Simulation summary

AlBNSb (P3m1) was studied in SevenNet-0 (machine-learned potential), where its lowest optical phonon at the zone centre (negative if imaginary) equals 115.9 cm⁻¹. Al3V3As8 (R3) was studied in PET-OMat-S (machine-learned potential), where its bulk modulus equals 49 GPa. Within MACE-MPA-0 (machine-learned potential), elemental silicon (Si) (I4/mmm) (starting from the Immm structure) is found to have a volume of 14.3 Å³ per atom. Experimentally, Si (Fd-3m) has a volume of 20.02 Å³/atom (300 K, diffraction). PbSnSeTe (P4/mmm) (+2% [110] uniaxial strain) was studied in DFT (LDA), where its lattice constant a equals 4.405 Å, its lattice constant c equals 6.132 Å, its density equals 7.433 g/cm³, its mean distance to the nearest neighbour equals 3.066 Å, its shortest distance from Se to its first shell of neighbours equals 3.066 Å and its longest distance from Se to its first shell of neighbours equals 3.146 Å.